Compound & Symmetry & System & Method & Remark & Result & experiment \\
\hline
L10 VIr & P4/mmm & Mo substituting for V, 1 in 16 & HSE06 hybrid DFT & - & density of electronic states g(E) within roughly 0.4 eV on either side of the Fermi level 0.673 states/eV per atom & - \\
Ru$_{2}$CoNi$_{3}$Al$_{6}$ & P3m1 & neutral Al$_{Ru}$ (next to 8 Al, 3 Ni and 3 Ru), supercell size: 48 atoms & optB86b-vdW & - & density of electronic states g(E) within roughly 0.4 eV on either side of the Fermi level 0.440 states/eV per atom & - \\
Al$_{5}$B$_{20}$C$_{2}$N$_{23}$ & P1 & intermediate pair & CHGNet 0.3.0 (machine-learned potential) & - & pair interaction energy E$_{int}$ (negative values indicate attraction) -0.370 eV & - \\
Mg$_{2}$PtPd & Cmmm & Au$_{Pt}$, substituted fraction x = 1/8 & r2SCAN meta-GGA & - & unit cell dimension a 6.053 Å; cell length b 6.886 Å; c 3.003 Å; average bond length at the dopant site (12 nearest neighbors) 2.857 Å; per-atom volume change ΔV/V$_{0}$ 0.784 % & - \\
KBiSeTe & R3m & - & GAM & - & formation enthalpy -0.60 eV per atom & - \\
Mg2CuAs2O8 & P-1 & (001) surface, 18.6 Å film & r2SCAN meta-GGA & - & electron affinity 5.73 eV & - \\
L12 AuCu3 & Pm-3m & V substituting for Cu, 1 in 24 & DFT (PBEsol) & doubtful & net spin magnetisation per cell 2.763 μ_B & - \\
Cd$_{6}$S$_{5}$Se & C2 & neutral V$_{S}$ (site 1 of 3), supercell size: 36 atoms & r2SCAN meta-GGA & - & calculated width of the largest electronic gap close to E$_{F}$ 1.882 eV; calculated HOMO-LUMO energy gap ΔE$_{HL}$ 1.882 eV & - \\
ZrSSe & P2/m & two-dimensional crystal, 1L nanosheet & vdW-DF & - & electron affinity 5.26 eV & - \\
Ta$_{10}$W & C2/m & - & PET-OMat-S (machine-learned potential) & without LO-TO splitting & highest Γ-point phonon frequency 155 cm-1 & - \\
RhAl$_{3}$ & P6$_{3}$/mmc & (0001) surface, 7.7-Å-thick slab & r2SCAN+rVV10 & - & electron work function 3.74 eV & - \\
YRhAl5 & P4/mmm & neutral Al-on-Y antisite, 56-atom cell, from the pure elements & DFT-LDA & doubtful: it includes the strain energy of another functional's geometry & formation energy 3.39 eV & - \\
MgBrAt & C2/m & two-dimensional crystal, 1L nanosheet & rVV10 & - & electron affinity 3.10 eV & - \\
Mg2Pb3Se3S2 & Imm2 & - & TASK & - & electron effective mass 0.34 m_0 & - \\
TiMo$_{2}$Al$_{2}$ & - & slab model of the (100) surface, thickness: approx. 10 Å, indexing: ordered cell & HSE06 hybrid DFT & - & calculated bandgap 0.00 eV & - \\
InGa$_{2}$Te$_{2}$Se & Cm & - & rev-vdW-DF2 & - & directionally averaged hole effective mass (harmonic mean) 0.430 m_0 & - \\
Cs$_{2}$Rb$_{2}$OBr$_{2}$ & I4/mmm & - & DFT (PBEsol) & - & electron effective mass 0.36 m_0 & - \\
Sr$_{2}$CuAgZn & Cm & - & HSE06 hybrid DFT & - & cell volume per atom 27.0 Å³/atom & - \\
Sc4Sb3Te & Cmmm & - & LDA (VWN) & - & density of electronic states g(E) within roughly 0.4 eV on either side of the Fermi level 0.392 states/eV per atom & - \\
TaSe$_{2}$ (tantalum diselenide) & R-3m & two-dimensional crystal, 3 monolayers & rVV10 & - & calculated bandgap 0.00 eV & bulk TaSe2 (P63/mmc): band gap 0 eV (a metal, no gap) \\
MoCrAs$_{3}$P & Cm & - & DFT (PBEsol) & - & density of electronic states g(E) within roughly 0.4 eV on either side of the Fermi level 0.420 states/eV per atom; mixing energy relative to MoCrAs$_{4}$ and MoCrP$_{4}$ in the Cm structure -3.426 meV/atom & - \\
BaPt2Zn2 & I4/mmm & (100) surface, 10.8 Å film & MACE-MPA-0 (machine-learned potential) & - & surface energy γ 0.81 J/m² & - \\
TiCoNiZn & I-4m2 & Ir substituting for Co, 1 in 8 & HSE06 hybrid DFT & - & density of electronic states g(E) within roughly 0.4 eV on either side of the Fermi level 0.321 states/eV per atom & - \\
NaBa3NbO6 & R-3c & neutral Ba interstitial, 44-atom cell & HSE06 hybrid DFT & - & calculated width of the largest electronic gap close to E$_{F}$ 4.502 eV; calculated HOMO-LUMO energy gap ΔE$_{HL}$ 0.000 eV & - \\
Ti$_{4}$P$_{3}$ & I-43d & neutral N$_{i}$, supercell size: 28 atoms & r2SCAN+rVV10 & - & density of electronic states g(E) within roughly 0.4 eV on either side of the Fermi level 0.605 states/eV per atom & - \\
VSnO$_{4}$ & Cmmm & - & HISS & - & total magnetic moment per atom 0.17 Bohr magnetons per atom & - \\
Ta (tantalum) & P6$_{3}$/mmc & Ti$_{Ta}$ (16-fold site), substituted fraction x = 1/36 & r2SCAN meta-GGA & - & density of electronic states g(E) within roughly 0.4 eV on either side of the Fermi level 0.811 states/eV per atom & - \\
Ta$_{5}$Pd & P4/mmm & (110) surface, 9.3-Å-thick slab & HSE06 hybrid DFT & - & electron work function 4.68 eV & - \\
Sc$_{3}$Hf$_{2}$N$_{4}$ & C2/m & - & r2SCAN meta-GGA & - & shortest interatomic distance 2.182 Å & - \\
Rb$_{2}$HgGeSe$_{4}$ & I-4 & (100) surface, 7.7-Å-thick slab & N12-SX & - & calculated bandgap 2.31 eV & - \\
Fe$_{3}$RhCo$_{2}$ & P4/mmm & neutral V$_{Rh}$, supercell size: 24 atoms & r2SCAN meta-GGA & - & density of electronic states g(E) within roughly 0.4 eV on either side of the Fermi level 0.481 states/eV per atom; spin polarization near the Fermi level -44.18 %; net spin magnetisation per cell 54.64 μ_B; maximum spin magnetic moment on a single atom 3.277 μ_B & - \\
Ca8PtIn2 & C2/m & (001) surface, 13.5 Å film & r2SCAN meta-GGA & - & electron work function 2.93 eV & - \\